Calculated properties

SrInGeH (11-20) surface (P3m1) by r²SCAN+rVV10 → surface energy 0.9 J/m^2
MnPd (P4/mmm) by OFR2 → ΔE_f -0.4 eV atom⁻¹
ordered Cd0.8Zn0.2O (I4/m) by DFT-HSE06 → calculated smallest direct band-gap energy E_g,dir 2.39 eV, calculated fundamental gap including spin–orbit effects 1.05 eV, ρ 7.97 g/cm³, formation energy with respect to competing phases 57 meV/atom [experimental value: Cd0.8Zn0.2O (alloy, Fm-3m): optical gap = 2.52 eV (film, Optical gap)]
CrTiNbO6 (110) surface (Pc) by r²SCAN+U+rVV10 → surface energy 1.6 J/m^2
calcite-type InBO3, temperature: 300 by DFT-HSE06 → lattice thermal conductivity along the c axis at room temperature (BTE, HSE06) 16.06 W/mK
PrCu2Si (Cmcm) by DFT-r2SCAN → r2SCAN E_ad(NH3) -0.91 eV, H2O adsorption energy minus NH3 adsorption energy with the r2SCAN meta-GGA functional 0.029 eV
Ba3WN4 (Pbca) by r²SCAN+rVV10 → magnetic moment 0.0 μB/atom
Cu2HgSnTe3Se (Cm) by r²SCAN+rVV10 → atomic volume 28 Å³ per atom
ThTc2Si2 (I4/mmm) by DFT-r2SCAN → K_0 157 GPa
MnNi3Ga (Cmmm) by DFT-r2SCAN → atomic volume 12 Å³ per atom
ordered Hf0.5Ti0.5Rh (110) surface (P4/mmm) by DFT-r2SCAN → surface energy 2.0 J/m^2
In2GeS4 (C2/m) by HSE06 with spin-orbit coupling where it matters, averaged at 300 K, over all directions → HSE06 mean hole effective mass m_h* 0.43 m0
ZrZn2Sn (P4/mmm) by DFT-r2SCAN → ΔE_f -0.3 eV atom⁻¹
Hf44WB90 (Cmmm) by DFT-r2SCAN → magnetic moment 0.0 μB/atom
Li2ZnSiS4 (Pmn21) by DFT-r2SCAN → shear modulus 22 GPa, Young's modulus of elasticity 57 GPa
LiSCN (Pnma) by DFT-r2SCAN → ρ 1.79 g/cm³, formation energy with respect to competing phases 122 meV/atom, cohesion energy 4.68 eV atom⁻¹
RbCrF4 (C2/c) by r²SCAN+U → shear modulus 25 GPa, Young's modulus of elasticity 63 GPa
YGa8V7O24 (P-3m1) by r²SCAN+U → K_0 212 GPa
Zr3SnN (Cmcm) by DFT-r2SCAN → shear modulus 70 GPa, Young's modulus of elasticity 180 GPa
HfMoZn4 (111) surface (F-43m) by the study of adsorption in the RPA (on RPBE's orbitals and structures) → E_top − E_other for CO (RPA, most favorable other site) 0.50 eV
Ru2WSi (I4/mmm) by DFT-r2SCAN → atomic volume 14 Å³ per atom
Pb15Tm8MgSb8O48 (P1) by r²SCANh → ΔE_f -2.1 eV atom⁻¹
C4P2F12 (10-1) surface (P-1) by r²SCAN+rVV10 → surface energy 0.1 J/m^2
MgHfO3 (0001) surface (R3c) by DFT-r2SCAN (remark: may be polar) → surface energy 1.9 J/m^2
K2PtIn (R3m) by DFT-r2SCAN → K_0 12 GPa
Li2ZnSi (P63/mmc) by DFT-r2SCAN → ρ 2.85 g/cm³, formation energy with respect to competing phases -46 meV/atom, cohesion energy 2.64 eV atom⁻¹, Fermi-level density of states 0.09 per eV per atom
orthorhombic CaMoO3 by HSE06, on the structure from r²SCAN+U, of the electrons alone, at long wavelengths → optical anisotropy Δn 0.527, optical refractive index 2.670
Cs12Hg11GeSb12Se36 (Cm) by DFT-HSE06 → atomic volume 35 Å³ per atom
Pb3TiO5 (P21) by DFT-r2SCAN → separation between the self-trapped electron level and the bottom of the conduction band 1.03 eV, electron self-trapping energy 0.02 eV, self-trapping energy E_ST of an electron polaron on a metal or metalloid atom 0.02 eV
Cd2Zn2TeSe3 (C2) by HSEsol → calculated electronic band gap 1.7 eV
NaScSi2O6 pyroxene (110) surface by DFT-r2SCAN → surface energy 1.0 J/m^2
Y6Bi17CoO36 (P1) by DFT-r2SCAN (remark: the magnetic order is undecided) → magnetic moment 0.1 μB/atom